Calculated properties

* NaMgP (P4/nmm): MS2 calculated lowest direct band-gap energy E_dir 2.301 eV
* KTaN2 (I-42d): HSE06 calculated lowest direct band-gap energy E_dir 3.676 eV [experimental value: KTaN2 (Pbca): band gap = 2.5 eV (powder, diffuse reflectance)]